{"compound": "niobium tetratelluride", "space_group": "#124", "system": "ε_biax = +0.75% in the (100) plane", "method": "N12", "strain-induced change in total energy [meV atom⁻¹]": 0.432, "half-trace of the in-plane stress tensor (compression negative) [GPa]": 0.602}
{"compound": "HgNi2Sc3", "space_group": "#123", "method": "HSE12s", "density of states within about 0.2 eV of the Fermi energy [states/eV per atom]": 0.536}
{"compound": "Co7Zr", "space_group": "#225", "method": "DFT (r2SCAN)", "mean atomic volume [Å^3/atom]": 12.1}
{"compound": "GaB3NP3", "space_group": "#6", "method": "MACE-MPA-0 (machine-learned potential)", "mean atomic volume [Å^3/atom]": 11.8}
{"compound": "AuHSe", "space_group": "#2", "method": "PBEsol+D3", "density of states within about 0.2 eV of the Fermi energy [states/eV per atom]": 0.470}
{"compound": "Ge4Sn2Te3Se3", "space_group": "#12", "method": "PET-OMat-S (machine-learned potential)", "formation energy per atom [eV atom⁻¹]": -0.20}
{"compound": "ZnHg2SSe2", "space_group": "#36", "method": "evGW0@r2SCAN", "calculated band gap [eV]": 0.59}
{"compound": "Al4IrRh3", "space_group": "#123", "system": "at 5 GPa", "method": "DFT (r2SCAN)", "density of states within about 0.2 eV of the Fermi energy [states/eV per atom]": 0.251}
{"compound": "Pd5Fe2", "space_group": "#15", "method": "EAM (force field)", "remark": "without LO-TO splitting", "highest optical phonon frequency at Γ [cm⁻¹]": 225}
{"compound": "MnFeCoNi9", "space_group": "P4mm", "method": "PET-OMat-S (machine-learned potential)", "mean atomic volume [Å^3/atom]": 11.0}
{"compound": "In3WV4", "space_group": "#123", "method": "DFT (PBEsol)", "magnetic moment per atom [μ_B/atom]": 0.11}
{"compound": "Ti3V3C4", "space_group": "P3m1", "method": "DFT (LDA)", "magnetic moment per atom [μ_B/atom]": 0.07}
{"compound": "ordered Ge1.5Si0.5C", "space_group": "#44", "method": "GFN1-xTB (tight binding)", "lowest optical-branch frequency at the BZ center (negative for an imaginary mode) [cm⁻¹]": -842.0}
{"compound": "Co4Mn2SiGe", "space_group": "#123", "system": "ε_biax = -1% in the (001) plane", "method": "DFT (r2SCAN)", "a [Å]": 3.942, "unit cell dimension c [Å]": 5.709, "crystallographic density Dx [g/cm^3]": 8.356, "nearest-neighbor distance averaged over all atoms [Å]": 2.423, "d_min(Co–first shell) [Å]": 2.412, "longest Co bond length in the first coordination shell [Å]": 2.927}
{"compound": "TaVSi6C8", "space_group": "Pm", "system": "-1.5% uniaxial strain along [100]", "method": "DFT (r2SCAN)", "reflectivity at 589 nm [%]": 28.80, "refractive index at 589 nm": 3.263, "589 nm extinction coefficient": 0.396, "refractive index at 193 nm": 2.862, "193 nm extinction coefficient": 1.352}
{"compound": "Al2AuPd6", "space_group": "#69", "method": "DFT (PBEsol)", "ΘD (elastic) [K]": 289.8}
{"compound": "Rb6H4ClF", "space_group": "#12", "method": "DFT (PBEsol)", "remark": "doubtful", "mh* (harmonic average over directions) [m_0]": 2.406}
{"compound": "AlFe2B2 MAB phase", "system": "up-up-down spin configuration", "experimental value": "AlFe2B2 (orthorhombic AlFe2B2 type, Cmmm): ordered moment = 1 μB (powder, for Fe, magnetometry)", "method": "WC", "density of states within about 0.4 eV of the Fermi energy [states/eV per atom]": 0.616, "DOS spin polarization near EF [%]": -3.68, "maximum site-projected spin moment [μB]": 1.042, "energy referenced to the calculation started from parallel spins [meV per Fe atom]": 37.66}
{"compound": "xenon", "space_group": "#166", "system": "at 4 GPa", "method": "r2SCAN+D3(BJ)", "ΔH relative to FCC [meV atom⁻¹]": -0.11}
{"compound": "WTa3As4", "space_group": "#6", "method": "MACE-MPA-0 (machine-learned potential)", "mean atomic volume [Å^3/atom]": 17.2}
{"compound": "C20Br14N4", "space_group": "#2", "system": "at 3 GPa", "method": "HSE06+D3", "mean atomic volume [Å^3/atom]": 16.9}
{"compound": "HgFeLa2O6", "space_group": "#148", "system": "in the La2FeZnO6 lattice", "method": "hybrid DFT (HSE06)", "remark": "doubtful: the run may have ended in a false, metastable or unconverged electronic or spin state", "calculated band gap [eV]": 2.10}
{"compound": "In2HgPt3", "space_group": "#123", "method": "DFT (LDA)", "density of states within about 0.2 eV of the Fermi energy [states/eV per atom]": 0.465}
{"compound": "Ni3MnSe2S2", "space_group": "#35", "system": "in the CoNi3Se2S2 lattice", "method": "optB86b-vdW", "calculated band gap [eV]": 0.00}